First-principles data

formula, space group, case, method, result, observed
tetragonal HfZrO4, P-4m2, -, r2SCAN, calculated widest gap near the Fermi level 4.837 eV; calculated gap between filled and empty levels 4.837 eV, -
galena (PbS), Fm-3m, "neutral S-on-Pb antisite, 32-atom cell, Pb-rich", PBE, defect formation energy 4.0 eV, -
CdTe (110), -, film thickness 7.0 Å, PBE, ionization potential 5.3 eV, ionisation energy 5.78 eV ((110) face)
1T-NbSe2, P-3m1, "sheet, 3 layers", LDA, calculated band gap 0.0 eV, "bulk NbSe2 (trigonal prismatic polymorph): band gap 0 eV (a metal, no gap)"
NbCu2, Fd-3m, -, PBEsol, lattice constant a 6.848 Å, -
monoclinic BiSbTe3, P2/m, "2D form, 2L", HSE06@PBE, electron affinity 4.2 eV, -
C14 Be2V (10-10), -, film thickness 3.8 Å, PBEsol, surface energy 3.0 J/m², -
TaNbCN, P3m1, "(11-20) surface, 4.5 Å film", LDA, calculated band gap 0.0 eV, -